Within PET-MAD-S 1.6+D3(BJ) (machine-learned potential), ordered Mg$_{0.5}$Hg$_{0.5}$S [P-4m2] is found to have a shear modulus (Hill average) of 15.95 GPa, a Young's modulus (Hill average) of 43.87 GPa, an elastic constant C11 of 87.52 GPa, an elastic constant C12 of 39.63 GPa, an elastic constant C13 of 52.99 GPa and an elastic constant C33 of 64.98 GPa. Within PET-OMat-S (machine-learned potential), Ca$_{2}$LaFeO$_{6}$ [R-3] is found to have a shear modulus (Hill average) of 47.10 GPa, a Young's modulus (Hill average) of 122.6 GPa, an elastic constant C11 of 199.1 GPa, an elastic constant C12 of 85.73 GPa, an elastic constant C13 of 50.03 GPa and an elastic constant C33 of 167.8 GPa. Within PET-OMAD-S (machine-learned potential), ordered Ta$_{0.25}$Nb$_{0.75}$N [P3m1] is found to have a shear modulus (Hill average) of 29.24 GPa, a Young's modulus (Hill average) of 84.29 GPa, an elastic constant C11 of 238.9 GPa, an elastic constant C12 of 209.9 GPa, an elastic constant C13 of 232.6 GPa and an elastic constant C33 of 486.6 GPa. Within MACE-MPA-0 (machine-learned potential), cubic gallium nitride is found to have a shear modulus (Hill average) of 97.86 GPa, a Young's modulus (Hill average) of 242.0 GPa, an energy relative to the wurtzite structure of 12.98 meV/atom, a Poisson's ratio (Hill average) of 0.236, a Vickers hardness (empirical estimate) of 14.78 GPa and a longitudinal speed of sound in a polycrystal of 6.901 km/s. As measured, it has a Knoop hardness of 1830 kgf/mm² (zincblende). As measured, GaN (F-43m) has a Young's modulus of 293 GPa (film, Berkovich nanoindentation). As measured, GaN (P63mc) has a shear modulus of 118 GPa. As measured, GaN (wurtzite, P63mc) has a Poisson's ratio of 0.23 and a longitudinal speed of sound of 8 km/s. Within SevenNet-l3i5 (machine-learned potential), Cr$_{3}$Fe$_{3}$Ge$_{2}$ [Amm2] is found to have a shear modulus (Hill average) of 40.19 GPa and a Young's modulus (Hill average) of 112.4 GPa. Th$_{2}$N$_{2}$Se [I4/mmm] was studied in SevenNet-0+D3(BJ) (machine-learned potential), where its shear modulus (Hill average) equals 26.67 GPa, its Young's modulus (Hill average) equals 72.71 GPa, its elastic constant C11 equals 176.4 GPa, its elastic constant C12 equals 58.71 GPa, its elastic constant C13 equals 51.52 GPa and its elastic constant C33 equals 130.7 GPa. Within PBE, InAlAsBi [R3m] (remark: doubtful) is found to have a shear modulus (Hill average) of 22.21 GPa, a Young's modulus (Hill average) of 56.82 GPa, an elastic constant C11 of 76.39 GPa, an elastic constant C12 of 29.59 GPa, an elastic constant C13 of 22.22 GPa and an elastic constant C33 of 84.87 GPa. CdZnSn$_{2}$O$_{6}$ [R3] was studied in MACE-MPA-0 (machine-learned potential), where its shear modulus (Hill average) equals 35.57 GPa, its Young's modulus (Hill average) equals 97.73 GPa, its elastic constant C11 equals 248.1 GPa, its elastic constant C12 equals 124.5 GPa, its elastic constant C13 equals 74.94 GPa and its elastic constant C33 equals 162.1 GPa.